DFT (PBE) predicts that HfTaCSi (R3m) has a cell parameter a of 3.207 Å, a lattice parameter c of 20.06 Å, a D_calc of 11.14 g/cc, a mean nearest-neighbor separation of 2.352 Å, a d_min(C–first shell) of 2.202 Å and a first-shell C bond distance (max.) of 2.260 Å. hybrid DFT (HSE06) predicts that HfSnS2Se2 (P2/m) (+1.5% biaxial strain in the (100) plane) has a calculated band-gap energy of 0.0 eV. GLLB-SC predicts that InGa2Al3P6 (Pm) (+1.5% (010) biaxial strain) has a hole conductivity effective mass (directional harmonic mean) of 0.363 m_e. r²SCAN+rVV10 gives AlBNAs (Cm) (on the lattice of AlBNP) a mean nearest-neighbor separation of 1.746 Å and an average distance from the As site to the atoms in its nearest-neighbour shell of 1.991 Å. DFT (r2SCAN) gives ordered Sn0.25Si0.25Ge0.5 (P3m1) (+2.4% axial strain along [11-20] at fixed cross-section) an energy difference ΔE with respect to the unstrained lattice of 5.527 meV per atom and a stress along the uniaxial loading direction (positive for tension) of 2.847 GPa. r²SCAN+rVV10 gives an atomically thin sheet of YVS6 (remark: not the ground state; doubtful) a calculated band-gap energy of 0.0 eV. DFT (r2SCAN) gives ordered MgSn0.5Si0.5N2 (C2) (pressure: 16 GPa) a calculated band-gap energy of 3.2 eV. GLLB-SC gives rock salt silver monobromide a conduction-band effective mass of 0.21 m_e. Measurements on it find an electron mass of 0.215 m_e. PET-OMat-S (machine-learned potential) predicts that zinc blende cadmium monosulfide (-0.75% (110) biaxial strain) has a mean atomic volume of 26 Å^3/atom. In the lab, unstrained CdS (F-43m) shows a volume of 24.81 Å³/atom (diffraction). HSE06@PBE predicts that ordered Cd0.25Hg0.25Zn0.5S (P3m1) (P3m1 ordering, 30% unlike pairs) has a calculated band-gap energy of 1.6 eV. PET-MAD-S 1.6+D3(BJ) (machine-learned potential) gives bismuth sulphide (R-3m) a lowest q = 0 optical phonon frequency ν_opt (minus sign if imaginary) of 41.51 cm⁻¹. DFT (PBEsol) predicts that Li2AgBi (Fm-3m) (constrained to the Li2AgSn lattice) has a bulk modulus of 67 GPa. r²SCAN+D4 gives Ga6Se5S (Cm) (remark: doubtful: it includes the strain energy of another functional's geometry) an E_f of -0.7 eV atom⁻¹. DFT (PBE) gives Li4CuCoO4 (P2/m) (-1% (001) biaxial strain) a magnetic moment of 0.2 μ_B/atom. DFT (PBE) predicts that Co2NiSi6 (P-3m1) (-0.5% (0001) biaxial strain) has a N(E) within ~0.2 eV of EF of 0.217 states/eV per atom. DFT-LDA predicts that CoNiPCl (P3m1) (remark: doubtful) has a N(E) within ~0.2 eV of EF of 0.479 states/eV per atom and a spin polarization ratio near the Fermi energy of -35.31 %. DFT (PBEsol) gives ZnGeSi2N4 (I-4) (at 6 GPa) a mean atomic volume of 11 Å^3/atom. DFT (PBE) gives Al2NP (P3m1) (-0.75% biaxial strain in the (0001) plane) a mean atomic volume of 15 Å^3/atom. PET-OMAD-S (machine-learned potential) gives Sn2Si3CGe4 (R3m) (-1.5% (0001) biaxial strain) a mean atomic volume of 21 Å^3/atom. DFT (PBEsol) gives TiTaCr2C2 (P4mm) a mean atomic volume of 11 Å^3/atom. PBE+U gives K3Mn2O4 (Fddd) a cell parameter a of 6.153 Å, a unit-cell edge length b of 11.72 Å and a lattice parameter c of 17.18 Å. DFT (PBE) gives Sr3Ti2SnO9 (P4/mmm) (+2.4% strain applied along the [100] axis) a conduction-band effective mass of 0.66 m_e. PET-MAD-S 1.6 (machine-learned potential) gives RuSb4 (P2_1/c) a bulk modulus of 86 GPa. PBE+D3(BJ) gives ordered W0.5Mo0.5S2 (P-6m2) a mean atomic volume of 17 Å^3/atom.